RPBE predicts that fluorite CaF2 (pressure: 5 GPa) has a V/N of 13.8 Å³/atom. Experiment gives CaF2 (Fm-3m) at ambient pressure a volume of 13.59 Å³/atom (diffraction).
DFT (PBEsol) predicts that trigonal CdMgSSe (P3m1) (remark: without LO-TO splitting) has a highest Γ-point phonon frequency of 331 cm-1.
rSCAN gives CuAu-ordered InGaP2 (under biaxial strain of +2% in the (001) plane, other dimensions fixed) an electron effective mass of 0.09 m₀. Experimentally, InGaP2 (alloy, F-43m) has an electron mass of 0.092 m_e (film, optically detected cyclotron resonance).
LAK predicts that CuAu-ordered GaAlN2 (P-4m2) (ε_biax = +1.6% in the (001) plane) has an electron effective mass of 0.26 m₀.